calcium ferrite-type CaAl₂O₄, +1.5% biaxial strain in the (001) plane by rigid-ion Morse (force field) -> strain energy 4.632 meV per atom, mean biaxial stress (tension positive) 5.133 GPa
Mg₂CdZnS₄ (Cm), Cm order by r2SCAN0 -> computed E_gap 4.23 eV
MgCd₂ZnSe₄ (P1) by DFT-r2SCAN -> formation energy from the elements -0.95 eV atom⁻¹
Pt₂CoAl₃ (P4/mmm), on the lattice of Rh2CoAl3 by OFR2 -> D(E) averaged from about 0.2 eV below to about 0.2 eV above E_F 0.376 states/eV per atom, near-E_F spin polarization -12.49 %, largest single-site spin moment (m_max) 0.836 μB
V₂PdNi₃ (P4/mmm) by PET-OMat-S (machine-learned potential) -> stiffness matrix element C44 103.7 GPa, Poisson's ratio ν_H in the Hill approximation 0.330, longitudinal wave velocity of the polycrystalline aggregate 5.729 km/s, polycrystalline transverse sound velocity 2.887 km/s, Debye temperature derived from elastic moduli 417.5 K
In₅AlP₆ (Pm), +2.25% biaxial strain in the (010) plane, other dimensions held by DFT-PBEsol -> conduction-band effective mass 0.06 m_e
AgNbO3 (C2/m) by PET-OMAD-S+D3(BJ) (machine-learned potential) -> volume 12.6 A^3/atom [experiment: AgNbO3 (Pbcm): volume 12.15 Å³/atom (292 K, diffraction)]
SrMgAg₂Ga₂ (P3̄m1) by PET-OMat-S (machine-learned potential) -> Hill-averaged shear modulus G_H 24.07 GPa, Hill-averaged Young's modulus 61.60 GPa, stiffness matrix element C11 97.40 GPa, stiffness matrix element C12 39.41 GPa, stiffness matrix element C13 23.67 GPa, stiffness matrix element C33 64.81 GPa
Y₆As₅S (C2/m) by SevenNet-0 (machine-learned potential) -> Hill-averaged shear modulus G_H 37.25 GPa, Hill-averaged Young's modulus 96.20 GPa, Poisson's ratio ν_H in the Hill approximation 0.291, longitudinal wave velocity of the polycrystalline aggregate 4.862 km/s, polycrystalline transverse sound velocity 2.638 km/s, Debye temperature derived from elastic moduli 302.5 K
Co2Ag2Cu3 (I4mm) by DFT-r2SCAN -> density 9.451 g/cm³, mean NN distance 2.570 Å, lattice parameter along the a axis 2.664 Å, lattice constant c 25.95 Å, mean Ag-site bond distance (CN = 12) 2.725 Å
Ta₂Ni₇ (C2/m) by DFT-r2SCAN -> 589 nm reflectivity 59.78 %, index of refraction at 589 nm 3.251, extinction coefficient at 589 nm 3.776, index of refraction at 193 nm 1.052, extinction coefficient at 193 nm 2.294
CaSnSb₂O₈ (C2/m) by DFT-PBEsol (remark: doubtful: it relaxed to a cell whose proportions differ from the given one's by over 8%) -> B_0 164 GPa
TlCoCl₃ (P6₃/mmc), spins parallel by WC -> largest single-site spin moment (m_max) 2.421 μB
Cs₂InCl₅ (P4/mmm), +0.5% uniaxial strain along [100] by DFT-PBEsol -> conduction-band effective mass 0.62 m_e
La2Pt3Zn3 (Amm2) by DFT (LDA) -> volume 19.1 A^3/atom
MoRhCoCu (F4̄3m) by DFT-r2SCAN (remark: not the ground state) -> D(E) averaged from about 0.2 eV below to about 0.2 eV above E_F 0.746 states/eV per atom, mean Fermi speed 2.396 10⁵ m/s, near-E_F spin polarization 61.52 %, Hill-averaged shear modulus G_H 36.21 GPa, Hill-averaged Young's modulus 103.1 GPa, stiffness matrix element C11 231.0 GPa